HSE06 predicts that 4H-lead(II) iodide in #186 has a calculated least direct gap of 2.92 eV. In the lab, PbI2 (P63mc) shows a band gap of 2.49 eV (nanostructure, 27 nm, 4 K, band-edge exciton photoluminescence peak wavelength). HSE06 predicts that holmium oxybromide in #129 (remark: 4f levels left out) has a calculated band gap of 5.7 eV. PBEsol gives lithium hexafluorogallate in #12 a net moment of 0.0 μB/atom. PBEsol predicts that trisodium borate in #14 has a static permittivity of 8. r2SCAN with independent particles and HSE06's gap, at long wavelengths gives TiGeO3 in R-3 a long-wave birefringence by independent particles of 0.171 and a long-wave refractive index by independent particles of 2.25. r2SCAN predicts that ZrYbO3 in #161 has a net moment of 0.0 μB/atom. HSE06 predicts that potassium pentafluorotellurate in #8 has a calculated least direct gap of 7.11 eV. optB86b-vdW gives AlGe2Se in #164 an energy of formation of -0.4 eV/atom. r2SCAN+rVV10 gives AgAlS2 in P-4m2 a density of 3.95 g/cm³, an energy above competing phases of 37 meV/atom and a cohesive energy of 4.13 eV/atom. Experiment gives AgAlS2 (chalcopyrite, I-42d) a density of 3.94 g/cm³. HSE06+D3 gives Pb5Sr3TeBr14 in #44 an energy above competing phases of 30 meV/atom. r2SCAN+D4 gives BiO(HCO2) in #11 an energy of formation of -1.1 eV/atom. r2SCAN gives osarsite (OsAsS) an energy of formation of -0.4 eV/atom. r2SCAN+rVV10 predicts that Be3Mg4Si3O13 in #218 has a calculated band gap of 4.9 eV. HSE06 predicts that boron oxyfluoride in #29 has a calculated least direct gap of 11.19 eV. r2SCAN+rVV10 gives CH3NH3SnI3 in #6 a volume of 20 Å³/atom. r2SCAN+rVV10 gives Cd3Ba4Li2P6 in #63 a volume of 25 Å³/atom. HSE06 predicts that NiGeS in Pmn21 has a calculated band gap of 0.0 eV. phonons alone in r2SCAN, at 300 K predicts that LaPt in Cmcm has a mean free path of electrons at 300 K in r2SCAN of 6.5 nm. r2SCAN predicts that InPdLu in #189 has a net moment of 0.0 μB/atom. r2SCAN+rVV10 predicts that TlCuTe2 in I-42d has a net moment of 0.0 μB/atom. r2SCAN gives Sn2CaO5 in #63 a mean electron mass of 0.31 m_e. r2SCAN predicts that CaTi2S4 in P-1 has a volume of 20 Å³/atom. r2SCAN gives Co4ScLaB4 in #123 an energy of formation of -0.5 eV/atom. HSE06 gives potassium hydride in #194 a calculated least direct gap of 4.57 eV.